{"compound": "CuAgK2Te2", "space_group": "P-6m2", "system": "lead at the silver position, 1 in every 4 substituted", "method": "r2SCAN", "remark": "doubtful: the moment doesn't fit the electron count, so bands are partly filled on this k-mesh", "total spin moment m_s of the cell [μ_B]": 0.778, "largest single-site spin moment (m_max) [μ_B]": 0.228}
{"compound": "(10-10)-oriented Sn5NiY3 surface", "space_group": "P-62m", "system": "19.9 Å thick", "method": "PBEsol", "WF [eV]": 3.39}
{"compound": "SrAu2Ge2", "space_group": "P4/nmm", "system": "(110) surface, 8.9 Å film", "method": "r2SCAN", "WF [eV]": 3.92}
{"compound": "In2HgCu2S5", "space_group": "P1", "system": "zinc at the indium position (site 1 of 2), 1 in every 8 substituted", "method": "LDA", "remark": "doubtful: it includes the strain energy of another functional's geometry", "substitution energy E_sub [eV]": -0.04}
{"compound": "In2GaAlO6", "space_group": "P1", "method": "HSE06@PBE", "calculated maximum gap around the Fermi energy [eV]": 2.995, "calculated occupied-unoccupied gap [eV]": 2.995}
{"compound": "(11-20)-oriented Ti2HfSiC4 surface", "space_group": "P3m1", "system": "6.7 Å thick", "method": "HISS", "remark": "doubtful: it includes the strain energy of another functional's geometry", "surface energy γ [J/m²]": 1.96}
{"compound": "Co3TlInO8", "space_group": "Cm", "method": "OFR2", "remark": "doubtful: it includes the strain energy of another functional's geometry", "E_f [eV/atom]": -1.26}
{"compound": "Ag2BaGeSe4", "space_group": "I222", "system": "gallium at the germanium position, 1 in every 4 substituted", "method": "PBEsol", "calculated occupied-unoccupied gap [eV]": 0.000}
{"compound": "(100)-oriented ZnAu4Ge surface", "space_group": "Fddd", "system": "9.4 Å thick", "method": "optPBE-vdW", "WF [eV]": 4.79}
{"compound": "(001)-oriented CuAu2 surface", "space_group": "I4/mmm", "system": "17.2 Å thick", "method": "r2SCAN", "WF [eV]": 4.93}
{"compound": "InNi8Ca3", "space_group": "R3m", "system": "neutral vacancy on the nickel sublattice (site 3 of 4), 36-atom cell, chemical potentials of the pure elements", "method": "MACE-MPA-0 (machine-learned potential)", "E_form [eV]": 1.26}
{"compound": "Mn2SSe2", "space_group": "R-3m", "system": "sheet, 1 layer", "method": "rVV10", "WF [eV]": 5.35}
{"compound": "IrTi3O", "space_group": "Cmcm", "method": "r2SCAN", "a-axis lattice constant [Å]": 2.991, "cell parameter along the b axis [Å]": 10.85, "c lattice constant [Å]": 8.277, "volumetric mass density [g/cm^3]": 8.703, "average nearest-neighbor distance [Å]": 2.208, "shortest interatomic contact [Å]": 2.108}
{"compound": "Al5P4Sb", "space_group": "Cm", "method": "HSE06", "a-axis lattice constant [Å]": 13.14, "cell parameter along the b axis [Å]": 3.966, "c lattice constant [Å]": 9.714, "volumetric mass density [g/cm^3]": 2.869, "average nearest-neighbor distance [Å]": 2.396, "lattice parameter β (conventional cell) [°]": 119.5}
{"compound": "GaIn2Se2S", "space_group": "P3m1", "system": "bromine at the selenium position (site 2 of 4), 1 in every 16 substituted", "method": "SevenNet-0+D3(BJ) (machine-learned potential)", "substitution energy E_sub [eV]": -0.45}
{"compound": "CdCs2SbH", "space_group": "P2_1/m", "method": "LDA", "E_f [eV/atom]": -0.38}
{"compound": "RuMnYC2", "space_group": "I-4m2", "system": "neutral vacancy on the manganese sublattice, supercell of 25 atoms", "method": "PBEsol", "mean outward NN displacement Δr around the defect [Å]": 0.467, "largest host-atom relaxation distance [Å]": 0.476}
{"compound": "In2Mg6N", "space_group": "Fm-3m", "method": "HSE06", "calculated E_g [eV]": 0.00}
{"compound": "In3NPSb", "space_group": "Cm", "system": "neutral antimony-on-phosphorus antisite (site 2 of 2), supercell of 36 atoms", "method": "r2SCAN", "near-Fermi-level density of states (DOS, window half-width ≈ 0.4 eV) [states/eV per atom]": 0.130}
{"compound": "Ir3Cr", "space_group": "P6_3/mmc", "method": "PBEsol", "S-wave velocity of the polycrystalline material [km s⁻¹]": 3.239, "Debye temperature (elastic) [K]": 451.7}
{"compound": "GdZn2Al2", "space_group": "Fmmm", "method": "HSE06", "calculated E_g [eV]": 0.00}
{"compound": "wolframite-type TaGaO4", "system": "mercury at the gallium position, 1 in every 4 substituted", "expt.": "undoped TaGaO4 (P2/c): band gap = 4.61 eV (powder, diffuse reflectance)", "method": "HSE06", "calculated maximum gap around the Fermi energy [eV]": 3.293, "calculated occupied-unoccupied gap [eV]": 0.507, "total spin moment m_s of the cell [μ_B]": 1, "largest single-site spin moment (m_max) [μ_B]": 0.261}
{"compound": "Bi2SSeI2", "system": "tellurium at the iodine position (site 2 of 2) in a sheet, 1 in every 12 substituted", "method": "r2SCAN", "substitution energy E_sub [eV]": 1.77}
{"compound": "Ca2NBr", "space_group": "R-3m", "method": "r2SCAN", "mean atomic volume [Å³ per atom]": 20.5}
{"compound": "AgCN4H4", "space_group": "P-1", "system": "Pt substituting for Ag, 1 in 4", "method": "rVV10", "remark": "doubtful: the cell isn't fully relaxed", "total spin moment m_s of the cell [μ_B]": 1, "largest single-site spin moment (m_max) [μ_B]": 0.386}
{"compound": "post-perovskite RuCaO3", "system": "indium at the ruthenium position, 1 in every 6 substituted", "method": "vdW-DF2", "near-Fermi-level density of states (DOS, window half-width ≈ 0.4 eV) [states/eV per atom]": 0.785}
{"compound": "(11-20)-oriented Al2CeGe2 surface", "space_group": "P-3m1", "system": "6.4 Å thick", "method": "optB86b-vdW+SOC", "near-Fermi-level density of states (DOS, window half-width ≈ 0.2 eV) [states/eV per atom]": 1.794, "largest single-site spin moment (m_max) [μ_B]": 0.885, "maximum magnitude of the site-projected orbital moment [μ_B]": 0.721}
{"compound": "V2WCr3", "space_group": "Cmmm", "system": "(100) surface, 8.3 Å film", "method": "rMS-RPBEl", "near-Fermi-level density of states (DOS, window half-width ≈ 0.2 eV) [states/eV per atom]": 0.923}
{"compound": "(110)-oriented FeGeO3 clinopyroxene surface", "space_group": "C2/c", "system": "13.0 Å thick", "method": "PBEsol", "net magnetic moment μ [μB per atom]": 0.80}
{"compound": "TaMn5Al4", "space_group": "P4/mmm", "method": "PBEsol", "S-wave velocity of the polycrystalline material [km s⁻¹]": 3.191, "Debye temperature (elastic) [K]": 455.2}
{"compound": "Mo3Ta", "space_group": "P4/nmm", "system": "zirconium at the tantalum position, 1 in every 8 substituted", "method": "r2SCAN", "near-Fermi-level density of states (DOS, window half-width ≈ 0.4 eV) [states/eV per atom]": 0.442}
{"compound": "ZnBeSe2", "space_group": "P-4m2", "system": "neutral vacancy on the zinc sublattice, supercell of 32 atoms", "method": "r2SCAN", "mean outward NN displacement Δr around the defect [Å]": -0.085, "largest host-atom relaxation distance [Å]": 0.152}